{"compound": "RhRu2", "space_group": "P63/mmc, No. 194", "method": "r2SCAN+SOC", "V/N [A^3/atom]": 14}
{"compound": "rubidium tetrabromozincate (Rb2ZnBr4)", "space_group": "I4/mmm, No. 139", "method": "DFT (PBEsol)", "V/N [A^3/atom]": 33, "observed": "Rb2ZnBr4 (Pna21): volume 35.64 Å³/atom (diffraction)"}
{"compound": "CuCdAlS3", "space_group": "Cm", "method": "DFT (r2SCAN)", "V/N [A^3/atom]": 20}
{"compound": "RbK2ScCl6", "space_group": "R-3", "method": "r2SCAN+D3(BJ)", "V/N [A^3/atom]": 31}
{"compound": "ordered Sr0.5Ca0.5O", "space_group": "P4/mmm, No. 123", "method": "DFT (PBEsol)", "V/N [A^3/atom]": 15}
{"compound": "nickel dioxide (NiO2)", "space_group": "P63mc, No. 186", "system": "biaxial ε∥ = -0.75%, (0001) plane", "method": "rVV10", "remark": "doubtful: it relaxed to a cell whose proportions differ from the given one's by over 8%", "V/N [A^3/atom]": 10}
{"compound": "L12 Ir3Nb", "system": "[110] axis strained uniaxially by +2%", "method": "DFT (PBEsol)", "V/N [A^3/atom]": 15, "observed": "unstrained Ir3Nb (Pm-3m): volume 14.75 Å³/atom (diffraction)"}
{"compound": "Nb", "space_group": "Pm-3n", "method": "TM", "V/N [A^3/atom]": 18, "observed": "Nb (Im-3m): volume 18.56 Å³/atom (diffraction)"}
{"compound": "Pt2YbSi2", "space_group": "I4/mmm, No. 139", "method": "hybrid DFT (HSE06)", "V/N [A^3/atom]": 17}
{"compound": "Sr4SbCl5", "space_group": "Immm, No. 71", "method": "DFT (r2SCAN)", "V/N [A^3/atom]": 33}
{"compound": "Hf2Nb2CN3", "space_group": "P-3m1", "method": "optB86b-vdW", "V/N [A^3/atom]": 11}
{"compound": "RbSr2Ca3", "space_group": "P4/mmm", "method": "PBEsol+D3(BJ)", "V/N [A^3/atom]": 47}
{"compound": "BiIn3ZnTe4", "space_group": "P1, No. 1", "method": "DFT (r2SCAN)", "V/N [A^3/atom]": 36}
{"compound": "SnCoLa3", "space_group": "Pm-3m, No. 221", "method": "DFT (PBEsol)", "V/N [A^3/atom]": 28}
{"compound": "lithium gallate (LiGaO2)", "space_group": "I41/amd, No. 141", "method": "SCAN+rVV10", "remark": "doubtful: the cell isn't fully relaxed", "V/N [A^3/atom]": 9, "observed": "LiGaO2 (Pna21): volume 10.75 Å³/atom (diffraction)"}
{"compound": "In2Zn2MgSe6", "space_group": "P1, No. 1", "system": "biaxial ε∥ = -2%, (100) plane", "method": "DFT (r2SCAN)", "V/N [A^3/atom]": 26}
{"compound": "Ba3SiO", "space_group": "Imma", "system": "at 3 GPa", "method": "DFT (r2SCAN)", "V/N [A^3/atom]": 29}
{"compound": "ZrHf2S3Se3", "space_group": "P3m1, No. 156", "system": "pressurized to 0.5 GPa", "method": "MACE-MPA-0+D3(BJ) (machine-learned potential)", "V/N [A^3/atom]": 23}
{"compound": "CaPd2Sn", "space_group": "R-3m", "method": "hybrid DFT (HSE06)", "V/N [A^3/atom]": 21}
{"compound": "ZnRhTi", "space_group": "P4mm, No. 99", "method": "DFT (r2SCAN)", "V/N [A^3/atom]": 15}
{"compound": "Ba2H3I", "space_group": "P-3m1", "method": "SevenNet-0 (machine-learned potential)", "V/N [A^3/atom]": 24}
{"compound": "Hg2Cd3S4Te", "space_group": "Imm2, No. 44", "system": "biaxial ε∥ = +1.5%, (100) plane", "method": "PET-MAD-S 1.6 (machine-learned potential)", "V/N [A^3/atom]": 28}
{"compound": "GaAl3N3P", "space_group": "Amm2", "system": "at 6 GPa", "method": "HSE12s", "V/N [A^3/atom]": 12}
{"compound": "CuAgF6", "space_group": "P312, No. 149", "method": "hybrid DFT (HSE06)", "V/N [A^3/atom]": 12}
{"compound": "Cu2LiAsS4", "space_group": "I-42m, No. 121", "method": "hybrid DFT (HSE06)", "V/N [A^3/atom]": 19}
{"compound": "molybdenum trisulfide (MoS3)", "space_group": "Pnma, No. 62", "method": "r2SCAN+rVV10", "V/N [A^3/atom]": 24}
{"compound": "HgCu2SiSe2S2", "space_group": "Fmm2, No. 42", "method": "DFT (r2SCAN)", "V/N [A^3/atom]": 21}
{"compound": "TiZrHf2O8", "space_group": "Cmm2, No. 35", "system": "biaxial ε∥ = -1.2%, (001) plane", "method": "CHGNet 0.3.0 (machine-learned potential)", "V/N [A^3/atom]": 12}
{"compound": "In4AlAs5", "space_group": "I-4m2", "method": "DFT (r2SCAN)", "V/N [A^3/atom]": 27}
{"compound": "SnGeS4", "space_group": "Cmmm", "method": "DFT (PBEsol)", "V/N [A^3/atom]": 21}
{"compound": "Zn2K2RbCsO4", "space_group": "Amm2, No. 38", "method": "DFT-LDA", "V/N [A^3/atom]": 21}
{"compound": "BNbO4", "space_group": "F-43m, No. 216", "method": "DFT (r2SCAN)", "V/N [A^3/atom]": 18, "observed": "BNbO4 (I41/amd): volume 8.81 Å³/atom (diffraction)"}